According to DFT-LDA, CoNiAl2 (P4/mmm) has a N(E) within ~0.2 eV of E_F of 0.573 states/eV per atom and an average Fermi velocity of 3.662 10⁵ m/s.

According to OFR2, Ta₂SiC (P6₃/mmc) (at the lattice parameters of Ta₂GaC) has a N(E) within ~0.2 eV of E_F of 0.508 states/eV per atom.

According to BLYP, monteponite (cadmium oxide) has a N(E) within ~0.2 eV of E_F of 0.296 states/eV per atom and an average Fermi velocity of 2.128 10⁵ m/s.

According to DFT (r2SCAN), IrPdCuGa (F-43m) (+1% biaxial strain in the (001) plane) has a N(E) within ~0.2 eV of E_F of 0.333 states/eV per atom, an average Fermi velocity of 5.953 10⁵ m/s, an energy relative to the unstrained structure of 1.562 meV per atom and an average in-plane stress (tensile positive) of 1.959 GPa.

At the PBEsol+SOC level, Ru2Ni2GeSi (P4mm) shows a N(E) within ~0.2 eV of E_F of 1.126 states/eV per atom, a largest local spin magnetic moment μ_spin of 0.628 μB and a largest magnitude of the atomic orbital moment μ_L of 0.047 μB.

At the TM level, Au₂RhSc (P4/mmm) shows a N(E) within ~0.2 eV of E_F of 0.171 states/eV per atom.

According to HISS, Zr₂Hf₄Mg₃ (P1̄) (under 1 GPa pressure) has a N(E) within ~0.2 eV of E_F of 0.379 states/eV per atom.

According to r²SCAN+SOC, Ga₂Cu₂ZrY (P6̄m2) has a N(E) within ~0.2 eV of E_F of 0.765 states/eV per atom.

As measured, CoFe0.5Al0.5 (Pm-3m) has an ordered moment of 2.68 μB (film, 10 nm, for Fe, 300 K, XMCD sum rules). At the hybrid DFT (HSE06) level, AlFeCo₂ (Fm3̄m) (-1.5% uniaxial strain parallel to [111]) shows a N(E) within ~0.2 eV of E_F of 0.286 states/eV per atom, a degree of spin polarisation around E_F of -1.83 %, a largest local spin magnetic moment μ_spin of 3.171 μB, an energy relative to the unstrained structure of 2.507 meV per atom and an applied uniaxial stress (σ > 0 for tension) of -5.479 GPa.

At the optB88-vdW level, SnSrBa (P4/nmm) (at the lattice parameters of BaCaSn) shows a N(E) within ~0.2 eV of E_F of 0.057 states/eV per atom.

According to AM05, Ni₃Rh₅Ir (P31m) has a N(E) within ~0.2 eV of E_F of 1.546 states/eV per atom, a degree of spin polarisation around E_F of -11.62 % and a largest local spin magnetic moment μ_spin of 0.346 μB.

According to rev-vdW-DF2, Zn₄YMg (Immm) has a N(E) within ~0.2 eV of E_F of 0.447 states/eV per atom.

According to DFT (PBEsol), V2CGe (R3m) has a N(E) within ~0.2 eV of E_F of 0.660 states/eV per atom, an average Fermi velocity of 3.162 10⁵ m/s, a polycrystalline shear modulus in the Voigt-Reuss-Hill approximation of 116.6 GPa, an aggregate Young's modulus Y (VRH) of 293.6 GPa, a C11 of 331.5 GPa and a C12 of 124.0 GPa.

According to hybrid DFT (HSE06), CdCaGe (P4/nmm) (at the lattice parameters of CaMgGe) has a N(E) within ~0.2 eV of E_F of 0.133 states/eV per atom.

According to DFT (r2SCAN), AgB (P3̄m1) (at the lattice parameters of PtB) has a N(E) within ~0.2 eV of E_F of 0.356 states/eV per atom, an average Fermi velocity of 7.282 10⁵ m/s, an isotropically averaged Drude plasma energy of 7.345 eV, a free-carrier plasma energy in the ab plane of 7.391 eV, a ħω_p,c of 7.252 eV and a direction-averaged ρλ of 8.146 10⁻¹⁶ Ω m².

At the hybrid DFT (HSE06) level, CoRh₄ (I4/m) shows a N(E) within ~0.2 eV of E_F of 0.697 states/eV per atom, a degree of spin polarisation around E_F of 4.28 % and a largest local spin magnetic moment μ_spin of 2.539 μB.

At the DFT (r2SCAN) level, CaPtPb2O6 (Cmmm) (+1.5% uniaxial strain along [100]) (remark: doubtful: the average over energy may be far from the value at the Fermi level itself, and can even change the other way) shows a N(E) within ~0.2 eV of E_F of 0.186 states/eV per atom.

At the vdW-DF level, CuAuLi₂Te₂ (P6̄m2) shows a N(E) within ~0.2 eV of E_F of 0.020 states/eV per atom.

According to TM, LaPdAs2 (R-3m) has a N(E) within ~0.2 eV of E_F of 0.681 states/eV per atom and an average Fermi velocity of 3.506 10⁵ m/s.

According to vdW-DF2, GaAgPdHf (F4̄3m) has a N(E) within ~0.2 eV of E_F of 0.430 states/eV per atom, an average Fermi velocity of 5.466 10⁵ m/s, a C11 of 94.46 GPa, a C12 of 105.6 GPa and a C44 of 31.49 GPa.

According to OFR2, CoPtW2P4 (P-3m1) has a N(E) within ~0.2 eV of E_F of 0.314 states/eV per atom.

According to OFR2, PtAgMo (I4mm) has a N(E) within ~0.2 eV of E_F of 0.557 states/eV per atom and an average Fermi velocity of 5.428 10⁵ m/s.

According to DFT (PBEsol), Pd₃ScMg₂ (P4/mmm) has a N(E) within ~0.2 eV of E_F of 0.459 states/eV per atom, an isotropically averaged Drude plasma energy of 6.232 eV, a free-carrier plasma energy in the ab plane of 5.979 eV, a ħω_p,c of 6.710 eV, a direction-averaged ρλ of 9.526 10⁻¹⁶ Ω m² and a bulk resistivity × MFP, basal plane of 10.74 10⁻¹⁶ Ω m².

According to BEEF-vdW, Cr₃Ta₄ (P6/mmm) (+1.2% uniaxial strain parallel to [0001]) has a N(E) within ~0.2 eV of E_F of 0.807 states/eV per atom, an energy relative to the unstrained structure of 2.061 meV per atom and an applied uniaxial stress (σ > 0 for tension) of 3.750 GPa.

According to DFT (PBEsol), SnCoLa₃ (Pm3̄m) (biaxial ε_∥ = +0.8%, (111) plane) has a N(E) within ~0.2 eV of E_F of 0.768 states/eV per atom, an energy relative to the unstrained structure of 1.210 meV per atom and an average in-plane stress (tensile positive) of 0.859 GPa.

According to DFT (PBEsol), ordered Si₀.₅Sn₀.₅ (Amm2) has a N(E) within ~0.2 eV of E_F of 0.101 states/eV per atom.

At the HSE12s+SOC level, CrB-type ScSi (Cmcm) shows a N(E) within ~0.2 eV of E_F of 0.401 states/eV per atom and an average Fermi velocity of 5.526 10⁵ m/s.

According to AM05, Mg3AgCu2 (P4/mmm) has a N(E) within ~0.2 eV of E_F of 0.305 states/eV per atom.

At the mBEEF level, HfSeTe (P3m1) (+3.6% uniaxial strain along [11-20]) shows a N(E) within ~0.2 eV of E_F of 0.166 states/eV per atom.

According to vdW-DF2, ZnRh₂Pt (Cmmm) has a N(E) within ~0.2 eV of E_F of 1.121 states/eV per atom and an average Fermi velocity of 3.887 10⁵ m/s.

At the DFT (r2SCAN) level, Ga₂ZnAuBa (I4̄m2) shows a N(E) within ~0.2 eV of E_F of 0.559 states/eV per atom, an isotropically averaged Drude plasma energy of 4.861 eV, a free-carrier plasma energy in the ab plane of 4.939 eV, a ħω_p,c of 4.701 eV, a direction-averaged ρλ of 14.22 10⁻¹⁶ Ω m² and a bulk resistivity × MFP, basal plane of 12.84 10⁻¹⁶ Ω m².

According to DFT (PBEsol), diniobium carbide (Pnnm) has a N(E) within ~0.2 eV of E_F of 0.461 states/eV per atom, an isotropically averaged Drude plasma energy of 4.080 eV and a direction-averaged ρλ of 13.47 10⁻¹⁶ Ω m².